Computed values

crystal, symmetry, system, method, remark, result, expt.
MgCoZn11, "P-1, triclinic", "Sn_Zn center (next to 1 Co, 2 Mg and 9 Zn), 1 in every 22 substituted", r2SCAN+rVV10+SOC, -, electronic DOS in a window of about ±0.4 eV centered on the Fermi energy 0.321 states/eV per atom, -
β-SiC, -, "Nb_Si center, 1 in every 27 substituted", r2SCAN, doubtful, total magnetization of the cell 0.389 μ_B; maximum spin magnetic moment on a single atom 0.027 μ_B, -
Y2Ni2Cu3, "C2/m, monoclinic", "(100) facet, 4.4 Å thick film", PBEsol+DMFT, -, maximum PM-phase persistent d-shell moment 0.040 μ_B; largest instantaneous d-shell magnetic moment 0.982 μ_B; quasiparticle mass enhancement 1.137, -
Ru2Co, "P-6m2, hexagonal", "(11-20) facet, 6.6 Å thick film", r2SCAN+rVV10, -, electronic DOS in a window of about ±0.2 eV centered on the Fermi energy 1.042 states/eV per atom; spin polarisation of the electronic states near the Fermi level 2.02 %; maximum spin magnetic moment on a single atom 2.135 μ_B, -
SrScSn, -, "film with its surfaces parallel to the (100) planes, roughly 7 angstroms thick, using the ordered phase's crystallographic axes, outermost scandium atoms replaced by zirconium", rev-vdW-DF2, -, electronic DOS in a window of about ±0.2 eV centered on the Fermi energy 1.410 states/eV per atom, -
Ga3AlPSb3, P3m1, "(11-20) surface, 4.2 Å film", HSE06, -, ionization potential 5.68 eV, -
Ag2Ge4As3P3, "P1, triclinic", -, PBEsol, -, "energy of mixing ΔE_mix (reference states: AgGe2P3 and AgGe2As3, both in space group Cc) 13.73 meV per atom", -
Hf5TiN6, P-6m2, "neutral Ti vacancy, 48-atom cell, from the pure elements", SevenNet-0 (machine-learned potential), -, formation energy 4.13 eV, -
Pd2Cu, "I4/mmm, tetragonal", "(001) facet, 11.0 Å thick film", HSE06, -, vacuum work function 5.10 eV, -
ZrNiAuAl, "P-3m1, trigonal", "(10-10) facet, 7.4 Å thick film", PBEsol, -, electronic DOS in a window of about ±0.2 eV centered on the Fermi energy 0.728 states/eV per atom, -
Mg4ScRh5, P4/mmm, "(110) surface, 8.8 Å film", r2SCAN, -, surface energy σ 1.73 J m-2, -
double perovskite Sr2AlTaO6, Fm-3m, "Se substituting for Ta, 1 in 4", PBEsol, -, total magnetization of the cell 1 μ_B; maximum spin magnetic moment on a single atom 0.176 μ_B, -
Hf3Cu, "P4/mmm, tetragonal", -, WC, -, electronic DOS in a window of about ±0.4 eV centered on the Fermi energy 0.925 states/eV per atom, -
BaPtGe3, "I4mm, tetragonal", -, r2SCAN, -, a 4.595 Å; c-axis lattice parameter 10.26 Å, "a = 4.564, c = 10.234 Å (293 K, Guinier powder XRD)"
NiCu2Al, "I4/mmm, tetragonal", "(100) facet, 5.3 Å thick film", HSE06, -, calculated band gap Eg 0.00 eV, -
CdHgZn2Se4, "P1, triclinic", "V_Se^0 center (next to 1 Hg and 3 Zn), vs. pure elements, 32 atoms/cell", HSE06, doubtful: it includes the strain energy of another functional's geometry, formation energy 2.23 eV, -
Ti6P2O, "C2/m, monoclinic", -, HSE06, -, calculated band gap Eg 0.00 eV, -
Zr6C3N, "C2, monoclinic", -, PBEsol, -, "electronic DOS in a window of about ±0.4 eV centered on the Fermi energy 0.470 states/eV per atom; GH 115.2 GPa; VRH Young's modulus 283.1 GPa; highest phonon frequency at q = 0 for the cell used in the calculation 577.9 cm-1; energy of mixing ΔE_mix (reference states: Zr3N2 and Zr3C2, both in space group Immm) -14.01 meV per atom; Hill-averaged Poisson ratio 0.228", -
CaAu2Si2, -, "film with its surfaces parallel to the (100) planes, t ≈ 11 Å, outermost Au atoms replaced with Cu", PBEsol, -, mean nearest-neighbour distance 2.545 Å; vertical height h between the lowest and highest atoms 8.748 Å; nearest-neighbour distance from a substitution site to the rest of the slab 2.407 Å, -
Ca3MgC6, Pm, -, HSE06, -, bulk modulus B0 68 GPa, -
Sc2In2AlN5, "R-3m, rhombohedral", -, HSE06, -, calculated width of the largest electronic gap close to EF 2.571 eV; calculated HOMO-LUMO energy gap ΔEHL 2.571 eV, -
In2GaTe2Se, "I4mm, tetragonal", "(100) facet, 8.4 Å thick film", LDA, doubtful: it includes the strain energy of another functional's geometry, surface energy σ 0.36 J m-2, -
Mg2Zn5S7, "R3m, rhombohedral", "V_Zn^0 center (site 1 of 5), supercell of 42 atoms", PBEsol, "doubtful: the moment doesn't fit the electron count, so bands are partly filled on this k-mesh", total magnetization of the cell 0.888 μ_B; maximum spin magnetic moment on a single atom 0.130 μ_B, -
Mg2Si, Fm-3m, "Ir substituting for Mg, 1 in 32", N12-SX, "doubtful: a hybrid seldom loses a moment, so this one has probably kept a false state from its start", calculated width of the largest electronic gap close to EF 0.239 eV; calculated HOMO-LUMO energy gap ΔEHL 0.000 eV; total magnetization of the cell 0.000 μ_B; maximum spin magnetic moment on a single atom 0.000 μ_B, "undoped Mg2Si (antifluorite, Fm-3m): band gap = 0.77 eV (0 K, indirect)"